Task: estimate the r2SCAN result for tetragonal Na2TlPSe4 in I-42m (under 4 GPa pressure).
Answer: volume 25 Å³ per atom

In the lab, unstrained NbB (Cmcm) shows a volume of 11.39 Å³/atom (diffraction).
Q: What does optB88-vdW give for CrB-type NbB (biaxial ε<sub>∥</sub> = +1.6%, (001) plane)?
A: The volume is 12 Å³ per atom.

Task: estimate the optB88-vdW result for TaHfCN in R3m.
Answer: volume 11 Å³ per atom

Task: estimate the HSE06 result for SrAg<sub>2</sub>SiTe<sub>4</sub> in I222.
Answer: volume 31 Å³ per atom

Q: What does PET-OMat-S (machine-learned potential) give for LaCu<sub>2</sub>Ga<sub>3</sub> in P6/mmm (biaxial ε<sub>∥</sub> = +0.8%, (10-10) plane)?
A: The volume is 18 Å³ per atom.

Task: estimate the PET-OMAD-S (machine-learned potential) result for SrBaNI in P6<sub>3</sub>mc.
Answer: volume 28 Å³ per atom

Q: What does LDA give for In<sub>7</sub>SnPb in P312?
A: The volume is 25 Å³ per atom.

Task: estimate the AM05 result for In<sub>3</sub>GaAl<sub>2</sub>N<sub>6</sub> in P3m1 (biaxial ε<sub>∥</sub> = +2.4%, (0001) plane).
Answer: volume 14 Å³ per atom